vdW-DF-cx gives Hf$_5$Ni$_3$ (P4/mmm) a volume of 17.0 Å³/atom.
HISS predicts that Nb$_5$Pb$_3$ (Cmmm) has a volume of 19.8 Å³/atom.
PET-OMat-S (machine-learned potential) gives Pb2MgSSe2 (Imm2) (+0.75% uniaxial strain along [100]) a volume of 26.1 Å³/atom.
PBEsol gives CaV2O6 (C2/m) (remark: doubtful: two programs disagree under PBEsol) a volume of 14.9 Å³/atom.
r2SCAN-L gives kesterite BeCu$_2$Se$_4$Sn a volume of 21.8 Å³/atom.
LDA predicts that SeSnTe (P-3m1) (+1.5% biaxial strain in the (0001) plane) has a volume of 26.3 Å³/atom.
LDA predicts that Hf$_3$InMn$_2$ (Cmmm) has a volume of 16.6 Å³/atom.
In the lab, NiGe (Pnma) shows a volume of 13.40 Å³/atom (diffraction). HSE06 predicts that NiGe (Pmmn) has a volume of 12.9 Å³/atom.
HISS gives Ga4AlN2P3 (R3m) a volume of 16.2 Å³/atom.
rigid-ion Morse (force field) gives CaO$_4$Sr$_3$ (Cmmm) a volume of 16.1 Å³/atom.
vdW-DF2 predicts that GaMg$_3$O (Pm-3m) has a volume of 16.1 Å³/atom.
Measurements on Al2O3 (C2/m) find a volume of 9.37 Å³/atom (diffraction). PET-OMAD-S (machine-learned potential) predicts that theta-Al$_2$O$_3$ has a volume of 9.4 Å³/atom.